Formula & Symmetry & Case & Method & Remark & Phonon-limited resistivity at 300 K [μΩ cm] & measured \\
\hline
ordered Hf$_{0.5}$Zr$_{0.5}$N & P4/mmm, #123 & - & PBEsol & - & 11.1 & - \\
AlB2-type YB$_2$ & - & -3.6% biaxial strain in (0001), no Poisson relaxation & r2SCAN & - & 12.1 & unstrained YB2 (P6/mmm): resistivity = 39 μΩ cm (298 K) \\
PtAg$_3$ & Pmmm, #47 & - & PBEsol & - & 3.8 & - \\
NiRuAl$_2$ & P4/mmm, #123 & - & r2SCAN & - & 8.7 & - \\
body-centered cubic V & - & - & PBEsol & - & 25.5 & resistivity = 20 μΩ cm (bcc, 300 K) \\
rock-salt ScS & - & - & r2SCAN & - & 34.2 & resistivity = 20 μΩ cm (300 K) \\
tetragonal Pt$_2$Si & - & +1% equibiaxial strain in (001) & PBEsol & - & 4.7 & Pt2Si (I4/mmm): resistivity = 35.2 μΩ cm (film, 295 K, four-point probe) \\
purple plague (AuAl$_2$) & Fm-3m, #225 & at 2.5 GPa & r2SCAN & - & 5.7 & AuAl2 (face-centred cubic, Fm-3m) at ambient pressure: resistivity = 7.9 μΩ cm \\
NbWGe$_4$ & P4/mmm, #123 & keeping the VWGe$_4$ lattice & PBEsol & - & 15.2 & - \\
WNbGeSi$_3$ & P4mm, #99 & - & PBEsol & - & 17.3 & - \\
WHfC2 & P-6m2 & - & PBEsol & - & 11.9 & - \\
NiSi2 & Fm-3m & -2.25% uniaxial strain along [001] & PBEsol & - & 11.0 & unstrained NiSi2 (Fm-3m): resistivity = 50 μΩ cm \\
CuIr & P-3m1 & - & PBEsol & - & 11.1 & - \\
Ag & Fm-3m & - & r2SCAN & - & 1.8 & resistivity = 1.61 μΩ cm (fcc, 298 K) \\
TiMoC & I-4m2 & - & PBEsol & - & 42.3 & - \\
body-centered tetragonal In & - & under uniaxial strain of +2.4% in the [100] direction & PBEsol & doubtful & 8.1 & unstrained In (A6, I4/mmm): resistivity = 8.37 μΩ cm \\